| compound | space group | case | method | remark | result | lab value |
|---|---|---|---|---|---|---|
| WTiN | #157 | ε_biax = -1.2% in the (0001) plane | PBE | - | (0001) out-of-plane strain 1.064 % | - |
| W3Cu | #225 | - | PBEsol | doubtful | ⟨vF⟩ 2.589 10⁵ m/s | - |
| ordered Ge0.5Si0.5C | #160 | - | RPBE | - | calculated energy band gap 0.46 eV | - |
| CdGe2Cl6 | #164 | - | PBE | - | electron effective mass m* 0.49 m₀ | - |
| Sn2AsBr | #38 | at a pressure of 2 GPa | LDA | doubtful | density of states N(E) averaged over approximately EF ± 0.2 eV 0.209 states/eV per atom | - |
| Cs2AuPI6 | P4/mmm | - | MACE-MPA-0 (machine-learned potential) | - | C44 6.27 GPa; polycrystalline Poisson's ratio ν (Hill average) 0.270; polycrystalline longitudinal sound velocity 2.397 km/s; polycrystalline transverse sound velocity 1.345 km/s; θD^el 130.2 K | - |
| ordered Mg0.5Cd0.5F2 | #65 | ε_biax = -0.5% in the (001) plane | PBEsol | - | mean atomic volume 13.0 Å3/atom | - |
| MnLiPO4 | #62 | - | PBE | not the ground state | maximum spin magnetic moment on a single atom 4.556 μ_B | ordered moment = 5.2 μB (olivine, for Mn, neutron diffraction) |
| ordered Mg0.75Zn0.25O | #47 | +1.12% [001]/[100] shear strain | PBE+D3(BJ) | - | calculated smallest valence-to-conduction band gap at the same k-point 3.151 eV | - |
| TlSe-type InTlS2 | - | - | PBEsol | - | mean atomic volume 24.8 Å3/atom | InTlS2 (P63/mmc): volume = 23.63 Å³/atom (diffraction) |
| Nb3W2 | #69 | ε_biax = -1% in the (001) plane | MACE-MPA-0 (machine-learned potential) | - | elastic strain energy 3.799 meV/atom; mean in-plane stress σ∥ (positive = tensile) -3.628 GPa | - |
| Al4PN3 | #215 | - | PET-OMAD-S (machine-learned potential) | - | bulk modulus 158 GPa | - |
| ordered AlSb0.5P0.5 | #115 | Pm atomic arrangement with 67% mixed pairs | PBEsol | - | ρ_calc 3.494 g/cm³; average nearest-neighbor distance 2.473 Å | - |
| ordered Hf0.75Zr0.25O2 | #111 | -3% [001] uniaxial strain | r2SCAN | - | electron effective mass m* 0.86 m₀ | - |
| Al6Ni3Rh2Pt | #25 | ε_biax = +4.5% in the (100) plane | PBEsol | - | maximum first-shell bond length around rhodium 3.144 Å; (100) out-of-plane strain -3.850 % | - |
| zincblende ScN | #216 | - | optB86b-vdW | - | bulk modulus 146 GPa | ScN (Fm-3m): bulk modulus = 221 GPa (powder, synchrotron XRD in a diamond anvil cell to 53.9 GPa) |